{"formula": "ordered Rb0.6Na0.4H", "sg": "Immm, orthorhombic", "xc": "hybrid DFT (HSE06)", "calculated least direct gap [eV]": 3.63}
{"formula": "Cu2GaBS4", "sg": "I-4, tetragonal", "xc": "hybrid DFT (HSE06)", "calculated least direct gap [eV]": 3.08}
{"formula": "LiAlV4O6", "sg": "C2, monoclinic", "xc": "r2SCAN+U", "calculated least direct gap [eV]": 2.14}
{"formula": "BaSnS2", "sg": "P21/c, monoclinic", "experiment": "band gap 2.4 eV (monoclinic)", "xc": "hybrid DFT (HSE06)", "calculated least direct gap [eV]": 1.90}
{"formula": "KInCr2O8", "sg": "R-3", "xc": "hybrid DFT (HSE06)", "calculated least direct gap [eV]": 4.11}
{"formula": "La3SbTe3", "sg": "C2", "xc": "hybrid DFT (HSE06)", "calculated least direct gap [eV]": 0.98}
{"formula": "Li3Al2(PO4)3", "sg": "C2, monoclinic", "xc": "hybrid DFT (HSE06)", "calculated least direct gap [eV]": 7.26}
{"formula": "La2InSe4Br", "sg": "C2/m", "xc": "hybrid DFT (HSE06)", "calculated least direct gap [eV]": 1.16}
{"formula": "NaOCN", "sg": "P21/c", "xc": "DFT-PBE", "calculated least direct gap [eV]": 4.75}
{"formula": "EuIr2P2", "sg": "P3221, trigonal", "xc": "DFT (r2SCAN)", "calculated least direct gap [eV]": 0.33}
{"formula": "SrZnOF2", "sg": "Cmcm, orthorhombic", "xc": "r2SCAN+rVV10", "calculated least direct gap [eV]": 3.58}
{"formula": "Ba2SrV2O8", "sg": "C2/m, monoclinic", "xc": "DFT (r2SCAN)", "calculated least direct gap [eV]": 4.01}
{"formula": "ordered CoI1.5Cl0.5", "sg": "C2, monoclinic", "xc": "r2SCAN+rVV10", "calculated least direct gap [eV]": 1.59}
{"formula": "Sr2GaOsO6", "sg": "P4/mmm, tetragonal", "xc": "hybrid DFT (HSE06)", "calculated least direct gap [eV]": 2.58, "density [g/cm³]": 7.36}
{"formula": "BAsO3", "sg": "Cc, monoclinic", "xc": "hybrid DFT (HSE06)", "calculated least direct gap [eV]": 5.67}
{"formula": "Cs6MgP2Te", "sg": "R-3m, rhombohedral", "xc": "DFT-PBE", "calculated least direct gap [eV]": 1.06}
{"formula": "CuMn2O5(OH)", "sg": "Pmn21", "xc": "DFT (r2SCAN)", "calculated least direct gap [eV]": 0.62}
{"formula": "LaCuMgS3", "sg": "Cmcm", "xc": "hybrid DFT (HSE06)", "calculated least direct gap [eV]": 2.27}
{"formula": "ZrCl2", "sg": "Pnma, orthorhombic", "xc": "hybrid DFT (HSE06)", "calculated least direct gap [eV]": 1.02}
{"formula": "Cs2NaGdCl6 double perovskite", "xc": "DFT-PBE", "calculated least direct gap [eV]": 2.93}
{"formula": "Li2YBiI6", "sg": "P21/m", "xc": "hybrid DFT (HSE06)", "calculated least direct gap [eV]": 1.68}
{"formula": "CsRb6GdO5", "sg": "R3, rhombohedral", "xc": "DFT-PBE", "calculated least direct gap [eV]": 0.82}
{"formula": "Li2MnCrO4", "sg": "C2/c, monoclinic", "xc": "r2SCAN+U", "calculated least direct gap [eV]": 1.73}
{"formula": "LiSr5Si2Bi", "sg": "Imm2, orthorhombic", "xc": "DFT (r2SCAN)", "calculated least direct gap [eV]": 0.72}
{"formula": "Al3RhO6", "sg": "R-3, rhombohedral", "case": "ISPIN = 1", "xc": "r2SCAN+rVV10", "calculated least direct gap [eV]": 2.87}
{"formula": "SrZnNF", "sg": "P4/nmm, tetragonal", "xc": "hybrid DFT (HSE06)", "calculated least direct gap [eV]": 2.51}
{"formula": "KCuPdSe5", "sg": "P21/m, monoclinic", "xc": "hybrid DFT (HSE06)", "calculated least direct gap [eV]": 1.88}
{"formula": "CsRb2Au3P2", "sg": "R-3m, rhombohedral", "xc": "hybrid DFT (HSE06)", "calculated least direct gap [eV]": 1.83, "calculated band gap with spin-orbit coupling [eV]": 1.70}
{"formula": "Ba2HfF8", "sg": "Pnma, orthorhombic", "xc": "hybrid DFT (HSE06)", "calculated least direct gap [eV]": 9.20, "density [g/cm³]": 6.04, "energy above competing phases [meV/atom]": -14}
{"formula": "CaBiO2Cl", "sg": "Amm2, orthorhombic", "xc": "r2SCAN+rVV10", "calculated least direct gap [eV]": 3.11}
{"formula": "HgF2", "sg": "I-4m2, tetragonal", "xc": "hybrid DFT (HSE06)", "calculated least direct gap [eV]": 1.52}
{"formula": "ReSeS", "sg": "P-1, triclinic", "experiment": "ReSeS (alloy, P-1): optical gap 1.39 eV (exciton peak in optical absorption)", "xc": "hybrid DFT (HSE06)", "calculated least direct gap [eV]": 1.85}